Simulation summary

r²SCAN run on CoCuAl4O8 (space group F-43m) finished: electronic density of states near the Fermi level (within about 0.4 eV) = 0.404 states/eV per atom, spin polarization near the Fermi level = -97.92 %, max. atomic spin moment ms = 2.635 μB
r²SCAN run on Fe2PtCoNi4 (space group P4/mmm) finished: calculated VBM–CBM gap = 0.00 eV
r²SCAN run on Mo2Ni (space group I4/mcm) finished: volume per atom = 14.0 Å³ per atom
r²SCAN run on AlBNP (space group C2/m), fixed GaBNP cell finished: calculated VBM–CBM gap = 1.63 eV
AM05 run on KRb2Pb2Cl8 (space group P-1) finished: calculated VBM–CBM gap = 0.00 eV
MACE-MPA-0 (machine-learned potential) run on MgZn3S2Se2 (space group Cmm2) finished: volume per atom = 22.7 Å³ per atom
vdW-DF3-opt1 run on Nb5Te2 (space group I4/mmm) finished: electronic density of states near the Fermi level (within about 0.2 eV) = 0.923 states/eV per atom
LDA run on In2AlN3 (space group P3m1), [0001] axis strained uniaxially by +1.5% finished: volume per atom = 13.6 Å³ per atom
r²SCAN run on CoPd2PtTe6 (space group R-3), pressurized to 0.5 GPa finished: volume per atom = 23.1 Å³ per atom
GGA-PBEsol run on Yb4SiSe3 (space group Pmmm) (remark: doubtful: the average over energy may be far from the value at the Fermi level itself, and can even change the other way) finished: electronic density of states near the Fermi level (within about 0.4 eV) = 6.039 states/eV per atom
LAK run on Cd2GeSe4 (space group Aem2) (remark: doubtful: it includes the strain energy of another functional's geometry) finished: formation enthalpy = -0.51 eV atom⁻¹
GGA-PBEsol run on NdGaO3 (space group Pnma), (001) biaxial strain, ε = +1% finished: volume per atom = 11.5 Å³ per atom [lab value: unstrained NdGaO3 (Pnma): volume 11.44 Å³/atom (diffraction)]
HSE run on Mn3P (space group I-4), +1.6% uniaxial strain along [001] finished: electronic density of states near the Fermi level (within about 0.4 eV) = 0.344 states/eV per atom, spin polarization near the Fermi level = -7.24 %, max. atomic spin moment ms = 3.289 μB
r²SCAN run on Mg4Pt2PdAg (space group R-3m) finished: volume per atom = 16.1 Å³ per atom
HSE run on Rh2Ga2Sn (space group P-3m1) finished: volume per atom = 16.8 Å³ per atom
HSE run on MoCr4Al (space group F-43m) finished: calculated VBM–CBM gap = 0.00 eV
GGA-PBEsol run on WTiMo2O8 (space group Cm) finished: volume per atom = 12.0 Å³ per atom
HSE run on PbZn4S2Te3 (space group Cm) finished: formation enthalpy = -0.59 eV atom⁻¹
r²SCAN run on BaCu2O3 (space group Cmmm), (001) biaxial strain, ε = -0.5% finished: volume per atom = 14.9 Å³ per atom
MVS run on Mg2Ti2Ir2InAl (space group P-4m2), +0.5% biaxial strain in the (001) plane finished: hole effective mass (harmonic mean over directions) = 0.688 m₀, median optical transition energy = 2.794 eV
BEEF-vdW run on C14H8AuP6O2 (space group P-1), pressurized to 3 GPa finished: electronic density of states near the Fermi level (within about 0.4 eV) = 0.091 states/eV per atom
GLLB-SC run on BaPbSn2O6 (space group Amm2), +1% biaxial strain in the (001) plane finished: average electron effective mass = 0.32 m₀
rMS-RPBEl run on Na2HgSiSe3Te (space group Cm) finished: hole effective mass (harmonic mean over directions) = 0.884 m₀
HSE run on TaRuGe (space group P-6m2) (remark: without LO-TO splitting) finished: highest Γ-point phonon frequency = 278 cm-1